Simulation summary

formula	space group	case	theory	remark	result	experiment
Co-Zn compound Co4Zn	No. 87	at 12 GPa	r²SCAN	without LO-TO splitting	maximum zone-center phonon frequency (no LO-TO splitting) 299 1/cm	-
Ta-Li compound Ta2Li	No. 11	-	PBEsol	-	lowest zone-center optical phonon frequency (negative if imaginary) 43.74 1/cm	-
Ni-Cu-Zn compound Ni2CuZn	No. 12	in the Ir2CuZn lattice	PBEsol+SOC	-	net magnetization 0.06 μB/atom	-
Ca2Sn2AsP	P4mm	-	PBEsol	-	volume per atom 25.6 Å3/atom	-
wolframite InTaO4	-	under uniaxial strain of -0.5% in the [010] direction	r²SCAN	without LO-TO splitting	maximum zone-center phonon frequency (no LO-TO splitting) 822 1/cm	unstrained InTaO4 (P2/c): highest zone-centre phonon 829 cm⁻¹ (powder, Raman scattering)
barium lead selenide (BaPbSe2)	No. 123	-	PET-OMat-S (machine-learned potential)	-	bulk modulus K 39 GPa	-
BiCuOTe	No. 129	-	LDA	-	DOS within ~0.2 eV of EF 0.098 states/eV per atom	-
NiAs-type TiAs	P63/mmc	at 8 GPa	PBEsol	-	theoretical Eg 0.00 eV	-
CsRbBr2F2	No. 107	at 1 GPa	optPBE-vdW	-	theoretical direct band gap 2.299 eV	-
AlCoF6	R-3	-	r²SCAN	doubtful: the run may have ended in a false, metastable or unconverged electronic or spin state; without LO-TO splitting	maximum zone-center phonon frequency (no LO-TO splitting) 661 1/cm	-
Li2InAlSeS3	P1	-	PBEsol	-	lowest zone-center optical phonon frequency (negative if imaginary) 82.70 1/cm; ε∞ (isotropic average) 5.008; orientationally averaged refractive index in the long-wavelength limit 2.238	-
palmierite-type Ba3Nb2O8	R-3m	-	HSE06	-	theoretical direct band gap 6.239 eV	-
HgBe4S5	I-4m2	-3% uniaxial strain along [110]	r²SCAN	without LO-TO splitting	maximum zone-center phonon frequency (no LO-TO splitting) 648 1/cm	-
Rb2MoCl4Br2	I4/mmm	-	PBEsol	-	DOS within ~0.2 eV of EF 0.614 states/eV per atom; near-EF spin polarization 100 %; Hill shear modulus 6.43 GPa; Young's modulus (Voigt–Reuss–Hill average) 16.65 GPa; C11 24.09 GPa; C12 6.73 GPa	-
PrNiB2	Amm2	-	r²SCAN	not the ground state	volume per atom 14.8 Å3/atom	-
hafnium niobium vanadium sulfide (Hf2NbV5S12)	No. 1	+1.2% biaxial strain parallel to (001)	vdW-DF3-opt1	-	theoretical direct band gap 0.473 eV	-
BaSrS2O8	No. 148	at 10 GPa	PBEsol	without LO-TO splitting	maximum zone-center phonon frequency (no LO-TO splitting) 1165 1/cm	-
InGaB2Sb4	No. 38	-	BEEF-vdW	-	volume per atom 25.6 Å3/atom	-
Ca2Zn2SiGe	C2/m	-	PBEsol	-	E_f -0.52 eV/atom	-
HfTiAuCu	P4mm	-	MS2	-	DOS within ~0.2 eV of EF 0.543 states/eV per atom; average Fermi velocity 4.050 10⁵ m/s	-
Ta-Ir-Al compound TaIrAl	No. 74	-	HSE06	-	volume per atom 15.2 Å3/atom	-
Ga4N3Sb	No. 156	-	r²SCAN	without LO-TO splitting	maximum zone-center phonon frequency (no LO-TO splitting) 702 1/cm	-
Cu2ZnTiS2Se2	No. 42	-	PET-OMat-S+D3(BJ) (machine-learned potential)	-	E_f -0.65 eV/atom	-
Sc-Hf-Al-Rh compound Sc3Hf2AlRh6	No. 71	-	BLYP	-	DOS within ~0.4 eV of EF 0.595 states/eV per atom	-